First-principles data

| Crystal | Space group | Case | lab value | Theory | Remark | Result |
|---|---|---|---|---|---|---|
| RhSi(102) | Pnma, orthorhombic | outer planes as cut: Rh/Si/RhSi/Si at depths of 0.0/0.6/0.9/1.3 Å, axes: 5.6 × 3.1 × 6.4 Å | - | rev-vdW-DF2 | not checked against measurements | work function 4.99 eV |
| Ta(110) with Pb in a quarter of its top layer | - | - | - | r2SCAN+rVV10 | the added element's arrangement is assumed | work function 4.31 eV |
| PtSi(110) | Pnma, orthorhombic | outer planes as cut: Si/Si/Pt2/Si at depths of 0.0/0.4/1.0/1.5 Å, axes: 5.7 × 3.6 × 6.0 Å | PtSi (Pnma): work function = 4.97 eV | r2SCAN+rVV10//rev-vdW-DF2 | not checked against measurements | work function 4.83 eV |
| Ru(01-16) | P6_3/mmc, hexagonal | unreconstructed (0001) vicinal | Ru (hexagonal close packed, P63/mmc): work function = 4.71 eV | r2SCAN+rVV10 on rescaled PBEsol geometries | not checked against measurements | work function 4.71 eV |
| ZrAl3(103) | I4/mmm, tetragonal | outer planes as cut: Al/Al/Al/Al at depths of 0.0/0.4/0.8/1.2 Å, number 1 by rising energy of 2 such terminations, which differ deeper down, axes: 4.0 × 4.0 × 17.3 Å | ZrAl3 (phase not stated): work function = 3.31 eV (1400 K, approximate) | r2SCAN+rVV10//rev-vdW-DF2 | not checked against measurements | work function 4.41 eV |
| NiSi(111) | Pnma, orthorhombic | outer planes as cut: Ni/Ni/Si/Ni at depths of 0.0/0.3/1.0/1.2 Å, axes: 5.2 × 3.4 × 5.6 Å | NiSi (Pnma): work function = 4.82 eV | RPBE//rev-vdW-DF2 | not checked against measurements | work function 4.30 eV |
| NbSi2(11-21) | P6_422, hexagonal | outer planes as cut: NbSi/Si/NbSi2/NbSi at depths of 0.0/0.1/0.4/0.8 Å | NbSi2 (P6222): work function = 4.18 eV (298 K) | r2SCAN+rVV10//rev-vdW-DF2 | not checked against measurements | work function 4.40 eV |
| NbAl3 | I4/mmm | (102) surface, axes: 3.8 × 3.8 × 8.6 Å | - | RPBE//rev-vdW-DF2 | not checked against measurements | work function 3.98 eV |
| NiAl | Pm-3m | (430) surface, unreconstructed, vicinal to (110), second lowest-energy edge termination in PBEsol at midway chemical potentials, whose least coordinated atom is Ni with 8 neighbours, with 0.5 fewer Al atoms per period than the crystal and its terraces would have | NiAl (CsCl structure (B2), Pm-3m): work function = 4.81 eV ((110) face, photoemission low-energy cutoff) | RPBE on rescaled PBEsol geometries | not checked against measurements | work function 4.51 eV |
| RuAl(210) | Pm-3m, cubic | outer planes as cut: Al/Ru/Al/Ru at depths of 0.0/0.7/1.3/2.0 Å | - | optB88-vdW//rev-vdW-DF2 | not checked against measurements | work function 4.48 eV |
| Ni2Si(110) | Pnma, orthorhombic | outer planes as cut: Si/Si/Ni/Ni at depths of 0.0/0.2/0.4/0.7 Å, axes: 5.0 × 3.7 × 7.0 Å | Ni2Si (Pnma): work function = 4.9 eV | RPBE//rev-vdW-DF2 | not checked against measurements | work function 4.74 eV |
| Ir(111) with Al on 1/4 of the lattice sites of the first layer | - | - | - | r2SCAN+rVV10 | the added element's arrangement is assumed | work function 5.37 eV |
| Co(0001) with Cr on 1/4 of the lattice sites of the first layer | - | - | - | r2SCAN+rVV10 | the added element's arrangement is assumed | work function 4.86 eV |
| W | Im-3m | (320) surface, unreconstructed, vicinal to (110) | work function = 4.4 eV ((320) face) | DFT-PBEsol | not checked against measurements | work function 4.59 eV |
| Cu(111) with Zn on 1/4 of the lattice sites of the first layer | - | - | - | r2SCAN+rVV10 | the added element's arrangement is assumed | work function 4.82 eV |
| niobium (100) surface | - | - | - | r2SCAN+rVV10 | - | work function 3.64 eV |
| platinum (100) surface | - | - | - | DFT-PBEsol | - | work function 5.80 eV |
| IrSi(101) | Pnma, orthorhombic | outer planes as cut: Si/Si/Si/Si at depths of 0.0/0.5/1.5/2.1 Å, axes: 5.6 × 3.3 × 6.3 Å | IrSi (Pnma): work function = 5.08 eV (photoemission in UHV) | r2SCAN+rVV10//rev-vdW-DF2 | not checked against measurements; the surface reconstructs far from this termination | work function 4.79 eV |
| Rh(111) with Mn in a quarter of its top layer | - | - | - | r2SCAN+rVV10 | the added element's arrangement is assumed | work function 5.01 eV |
| WAl5 | P6322 | (10-10) surface, outer planes as cut: Al3W/Al4/Al3W/Al2 at depths of 0.0/1.4/2.9/4.2 Å | - | rev-vdW-DF2 | not checked against measurements | work function 4.29 eV |
| TiSi(201) | Pnma, orthorhombic | outer planes as cut: Si/TiSi/Ti/Ti at depths of 0.0/0.6/1.2/1.3 Å, axes: 6.5 × 3.6 × 5.0 Å | - | r2SCAN+rVV10//rev-vdW-DF2 | not checked against measurements | work function 4.49 eV |
| Rh2Si | Pnma | (102) surface, outer planes as cut: Rh/Rh/Si/Si at depths of 0.0/0.5/0.7/0.9 Å, axes: 5.5 × 3.9 × 7.4 Å | - | rev-vdW-DF2 | not checked against measurements | work function 4.95 eV |
| CuAl | C2/m | (110) surface, outer planes as cut: Cu/Al/Cu/Al at depths of 0.0/0.2/0.6/1.0 Å, axes: 12.1 × 4.1 × 6.9 Å | - | r2SCAN+rVV10//rev-vdW-DF2 | not checked against measurements | work function 4.63 eV |
| NiSi2 | Fm-3m | (110) surface | NiSi2 (Fm-3m): work function = 5.03 eV | r2SCAN+rVV10//rev-vdW-DF2 | not checked against measurements | work function 4.72 eV |
| CoSi(201) | P2_13, cubic | outer planes as cut: Si/Si/Si/Co at depths of 0.0/0.4/0.6/0.8 Å | CoSi (P213): work function = 4.87 eV (polycrystal) | rev-vdW-DF2 | not checked against measurements | work function 4.88 eV |
| TaC | Fm-3m | (111) surface, 15.5 Å slab, relaxed in the 1×1 cell, cut between atomic planes 1.29 Å apart, with C outermost on one side and Ta on the other | - | DFT-r2SCAN | - | work function (on the side cut with C outermost) 7.29 eV; work function (on the side cut with Ta outermost) 4.83 eV |
| ZrSi2(010) | Cmcm, orthorhombic | outer planes as cut: Zr/Si2/Zr/Si at depths of 0.0/2.1/4.3/5.0 Å, axes: 3.7 × 14.8 × 3.7 Å | ZrSi2 (Cmcm): work function = 3.95 eV | rev-vdW-DF2 | not checked against measurements | work function 3.81 eV |
| HfSi(101) | Pnma, orthorhombic | outer planes as cut: Si/HfSi/Hf/Hf at depths of 0.0/0.4/1.5/1.9 Å, axes: 6.9 × 3.8 × 5.2 Å | - | optB88-vdW//rev-vdW-DF2 | not checked against measurements | work function 4.80 eV |
| CoSi2 | Fm-3m | (100) surface, outer planes as cut: Si2/Co/Si2/Co at depths of 0.0/1.3/2.7/4.0 Å | CoSi2 (Fm-3m): work function = 4.77 eV (photoemission in ultrahigh vacuum) | r2SCAN+rVV10//rev-vdW-DF2 | not checked against measurements | work function 4.86 eV |
| AlN(01-12) | P6_3mc, hexagonal | wurtzite structure, 18.3 Å slab, relaxed in the 1×1 cell, a corrugated cut whose sides interlock by 0.61 Å, with N outermost on both sides | - | DFT-r2SCAN | may depend on the slab's thickness | work function (the lower of its 2 distinct values) 4.54 eV; work function (the higher of its 2 distinct values) 5.53 eV |
| PdAl(201) | P2_13, cubic | outer planes as cut: Al/Al/Al/Pd at depths of 0.0/0.4/0.7/0.9 Å | - | RPBE//rev-vdW-DF2 | not checked against measurements | work function 4.24 eV |
| MoSi2 | - | (2 2 -1) surface, C11b structure, unreconstructed, vicinal to (110), lowest-energy edge termination in PBEsol at midway chemical potentials, whose least coordinated atom is Si with 5 neighbours, with 1 more Si atom per period than the crystal and its terraces would have | - | DFT-PBEsol | not checked against measurements | work function 4.30 eV |